First-principles data

Within r2SCAN+rVV10, BiIn2S4 [Imma] is found to have a total magnetic moment per atom of 0.00 μB/atom.

Sc3Mg7N2 [P-3m1] was studied in DFT-r2SCAN, where its rigidity modulus equals 23 GPa and its elastic modulus equals 62 GPa.

CaHg2As2 [I41/amd] (temperature: 300) was studied in Boltzmann equation in PET-MAD, on a structure that the potential relaxed and DFT didn't, where its average lattice thermal conductivity at 300 K from the Boltzmann transport equation with a machine-learned potential equals 1.17 W/m-K, its largest eigenvalue of the κl tensor at 300 K (MLIP + BTE) equals 1.34 W/m-K, its κL along the lowest-κ direction at 300 K (MLIP, BTE) equals 0.85 W/m-K, its highest-to-lowest directional ratio of lattice thermal conductivity κl at 300 K obtained by solving the BTE with a machine learning potential (MLP) equals 1.58, its direction-averaged LTC in the isotopically pure limit at 300 K (MLP-based phonon BTE) equals 1.18 W/m-K and its mode-averaged relative phonon linewidth ⟨Γ/ω⟩ (MLFF + BTE, 300 K) equals 5.13 %.

Within DFT-r2SCAN, FrH [P63/mmc] is found to have a total magnetic moment per atom of 0.00 μB/atom.

Within r2SCANh, NiTa2O6 [Pbcn] is found to have a theoretical band gap Eg of 3.84 eV.

Within DFT-r2SCAN, AgAl2AsTe2 [I-4m2] is found to have an electronic dielectric permittivity εel (r2SCAN meta-GGA) of 7.91.

MgZrH4 [R-3m] (spin-orbit: if heavy) was studied in DFT-r2SCAN, where its electron-phonon resistivity at 300 K along the direction of highest conductivity equals 12.55 uOhm cm, its ratio of the resistivity along the least conductive direction to that along the most conductive equals 629.30, its phonon-limited resistivity at 77 K from the Ziman formula (r2SCAN, including any spin-orbit correction) equals 2.10 uOhm cm, its (1/ρ)(dρ/dT) of the phonon-limited resistivity at 300 K in r2SCAN with any SOC correction equals 0.434 % per K, its electron transport relaxation time τtr at 300 K (Drude model, r2SCAN, incl. any SOC correction) equals 21.0 fs and its plasma energy ħω_p calculated with r2SCAN, including any SOC shift equals 3.52 eV.

rock-salt LaN was studied in DFT-r2SCAN, where its crystallographic density Dx equals 6.80 g cm⁻³, its decomposition energy (negative if stable) equals 12 meV atom⁻¹ and its E_coh equals 5.88 eV atom⁻¹. As measured, it has a density of 6.73 g/cm³ and a cohesive energy of 289 kcal/mol, or 6.27 eV per atom (six-coordinate structure).

NbVO5 [Cm] was studied in DD-r2SCANH with spin-orbit coupling, where its minimum direct energy gap less the fundamental gap with the dielectric-dependent hybrid DD-r²SCANH equals 0.31 eV.

β-AuSe was studied in rev-vdW-DF2, where its volume per atom equals 23.3 Å³/atom. Experimentally, it has a volume of 23.02 Å³/atom (diffraction).

LiGaGe2N4 [I-4] was studied in DFT-HSE06, where its theoretical smallest valence-to-conduction band separation at the same k-point equals 3.81 eV.

La3Al5O12 garnet was studied in DFT-r2SCAN, where its volume per atom equals 11.9 Å³/atom.

In5Ta5O4(CN2)F20 [P4/nmm] was studied in DFT-HSE06, where its theoretical smallest valence-to-conduction band separation at the same k-point equals 3.97 eV, its theoretical electronic band gap Eg with SOC included equals 3.82 eV, its crystallographic density Dx equals 4.24 g cm⁻³ and its decomposition energy (negative if stable) equals 29 meV atom⁻¹.

Within DFT-r2SCAN, BaMoO3 [P63/mmc] (remark: the magnetic order is undecided) is found to have a maximum atomic magnetic moment μ_max of 0.58 μ_B and a spontaneous magnetization of 0.00 T.

Within DFT-r2SCAN, Mg3InH2 [P4mm] is found to have a total magnetic moment per atom of 0.00 μB/atom.

ordered MgSe0.5S0.5 [P4/mmm] was studied in r2SCAN+rVV10, where its total magnetic moment per atom equals 0.00 μB/atom.